We ran LDA on trigonal Mo3S5Se (space group P3m1) and found that its electron effective mass m* is 0.59 mₑ.

When triclinic RbLi2BiBr3Cl3 (space group P1) (+1% (100) biaxial strain) is calculated with r2SCAN (remark: without LO-TO splitting), the highest-frequency Γ mode without LO–TO splitting is 275 cm-1.

We ran vdW-DF2 on orthorhombic ScAgAlSn (space group Pmmm) and found that its lowest zone-center optical phonon frequency (negative if imaginary) is 40.20 cm-1.

When rhombohedral AcOH (space group R-3m) is calculated with PBEsol, the calculated minimum direct band gap is 3.442 eV.

When orthorhombic IrSn (space group Cmcm) is calculated with PBEsol, the density of states within about 0.4 eV of the Fermi energy is 0.451 states/eV per atom and the largest normal-mode wavenumber at the simulation cell's Brillouin-zone center is 206.5 cm-1.

When tetragonal Pb2SiO4 (space group I4/mmm) is calculated with MACE-MPA-0 (machine-learned potential), the lowest zone-center optical phonon frequency (negative if imaginary) is -59.35 cm-1.

When monoclinic HfH2SeS (space group C2/m) is calculated with SevenNet-0+D3(BJ) (machine-learned potential), the VRH shear modulus G is 21.08 GPa, the Young's modulus (Voigt–Reuss–Hill average) is 52.76 GPa, the largest normal-mode wavenumber at the simulation cell's Brillouin-zone center is 4085 cm-1, the polycrystalline Poisson's ratio ν (Hill average) is 0.251, the polycrystalline P-wave velocity is 3.315 km/s and the polycrystalline transverse sound velocity is 1.911 km/s.

When monoclinic AlGa2AsO7 (space group Cm) is calculated with PBEsol, the electron effective mass m* is 0.33 mₑ.

We ran LAK on L12 Fe3Ge (+1.6% (001) biaxial strain) and found that its density of states within about 0.2 eV of the Fermi energy is 0.350 states/eV per atom, its average v_F is 5.985 10⁵ m/s, its DOS spin polarization near E_F is -4.33 % and its largest local spin magnetic moment μ_spin is 2.827 Bohr magnetons. In the lab, unstrained Fe3Ge (Pm-3m) shows an ordered moment of 2.2 μB (for Fe, magnetization and Mossbauer spectroscopy).

When V3WAl2C2 (space group P3m1) is calculated with r2SCAN, the cell volume per atom is 12.2 Å³ per atom.

We ran PBEsol on hexagonal HfPd2Zn (space group P63/mmc) and found that its bulk modulus is 165 GPa.

When InGaZnO4 (space group R3m) is calculated with optPBE-vdW, the calculated minimum direct band gap is 1.121 eV. As measured, InGaZnO4 (R-3m) has a band gap of 3.5 eV (single crystal).

When cinnabar (HgS) (space group P3221) (+2% (0001) biaxial strain) is calculated with PET-OMAD-S+D3(BJ) (machine-learned potential), the energy difference ΔE with respect to the unstrained lattice is 2.438 meV atom⁻¹ and the half-trace of the in-plane stress tensor (compression negative) is 0.881 GPa.

When tetragonal Ag2InBO4 (space group I-4) is calculated with SevenNet-0 (machine-learned potential) (remark: without LO-TO splitting), the highest-frequency Γ mode without LO–TO splitting is 797 cm-1.

When tetragonal Al4NP2Sb (space group P-4m2) is calculated with PBEsol, the cell volume per atom is 18.9 Å³ per atom.

When trigonal V2O (space group P-3m1) is calculated with PBEsol (remark: without LO-TO splitting), the highest-frequency Γ mode without LO–TO splitting is 500 cm-1.